DFT results

| compound | symmetry | system | functional | remark | result | lab value |
|---|---|---|---|---|---|---|
| tetragonal SrTiO₃ | No. 99 | - | PBE | - | maximum phonon frequency at Γ (simulation cell) 802.7 1/cm | - |
| PtAg3 | Pm-3m | - | PBEsol | - | electronic density of states near the Fermi level (within about 0.2 eV) 0.337 states/eV per atom; Fermi velocity averaged over the Fermi surface 8.463 10⁵ m/s | - |
| orthorhombic ScGaO₃ | No. 62 | (001)-oriented surface, d_slab = 7.5 Å | PBEsol | - | ionization potential (IP) 6.59 eV | - |
| r-BN | No. 160 | ultrathin sheet, 4-layer-thick film | rev-vdW-DF2 | doubtful | EA 2.02 eV | BN (cubic, F-43m): electron affinity -0.3 eV |
| trigonal SnGe₃Si₈ | No. 156 | - | PBE0 | - | calculated maximum gap around the Fermi energy 1.411 eV; calculated occupied-unoccupied gap 1.411 eV | - |
| monoclinic ordered Mg₀.₆Zn₀.₄O | No. 12 | - | PBEsol | - | me* 0.28 m_e | - |
| rhombohedral Ni₃TeO₆ | No. 146 | substitutional Ta impurity at the Te site, on 1 of 4 sublattice sites | PBEsol | doubtful: the moment doesn't fit the electron count, so bands are partly filled on this k-mesh | calculated maximum gap around the Fermi energy 0.342 eV; calculated occupied-unoccupied gap 0.000 eV | Ni3TeO6 (R3): optical gap 2.6 eV (roughly, the onset of strong interband transitions, at 4.2 and 300 K, from optical transmittance, on a single crystal) |
| tetragonal HfTi₂Fe | No. 123 | - | LDA | - | electronic density of states near the Fermi level (within about 0.2 eV) 1.069 states/eV per atom; Fermi velocity averaged over the Fermi surface 2.999 10⁵ m/s; Hill-averaged shear modulus GH 58.63 GPa; polycrystalline Young's modulus (Hill) 155.7 GPa; C11 284.3 GPa; C12 84.88 GPa | - |